AgCuO2 (I4122) / DFT-r2SCAN / volume: 12.5 Å³/atom; vs experiment: AgCuO2 (R-3m): volume 12.39 Å³/atom (diffraction)
rhombohedral Gd₆UO₁₂ (#148) / DFT-r2SCAN / calculated band gap: 1.96 eV
tetragonal RbAuH₃ (#139) / DFT-r2SCAN / field gradient Vzz (Rb): 0.166 ×10²¹ V/m² / field gradient's asymmetry (Rb): 0.00 / quadrupole coupling size (Rb): 0.536 MHz / highest NQR line (Rb): 0.268 MHz
tetragonal VAlAsO (#129) / DFT-r2SCAN / mean Bader basin volume (V): 11.5 Å³ / mean Bader basin volume (Al): 5.6 Å³ / mean Bader basin volume (As): 24.8 Å³ / mean Bader basin volume (O): 12.4 Å³
rhombohedral K₂Sr(SeO₄)₂ (#166) / DFT-HSE06 / calculated least direct gap: 6.05 eV / calculated band gap with spin-orbit coupling: 6.05 eV
monoclinic Cs₂CuCrS₄ (#15) / r²SCAN+rVV10 / net moment: 0.00 μB/atom
monoclinic KBeGaBr₄ (#11) / r²SCAN+SOC / valence spin splitting: 0.00 meV / valence spin splitting coefficient α: 0.00 eV Å / conduction spin splitting: 0.00 meV / conduction spin splitting coefficient α: 0.00 eV Å
tetragonal MgGaN (#129) / DFT-r2SCAN / electrons per atom (filled shells, Ga 4s): 1.0 / band centre from the Fermi level (filled shells, Ga 4s): -7.16 eV / electrons per atom (filled shells, Ga 4p): 1.7 / band centre from the Fermi level (filled shells, Ga 4p): -4.50 eV / electrons per atom (filled shells, N 2p): 4.7 / band centre from the Fermi level (filled shells, N 2p): -3.23 eV
hexagonal Y₃Au₂Cd₃ (#189) / DFT-r2SCAN / energy of formation: -0.64 eV/atom
monoclinic Sc₆Pt₂S (#14) / DFT-r2SCAN / net spin moment (with spin-orbit coupling): 0.63 μB per formula unit
orthorhombic Sc₅MgIn₂ (#38) / DFT-r2SCAN / volume: 22.9 Å³/atom
orthorhombic Sc₃ZrCo₂ (#26) / DFT-r2SCAN / reflectance (450 nm): 53 % / reflectance (550 nm): 51 % / reflectance (633 nm): 52 % / reflectance (650 nm): 52 %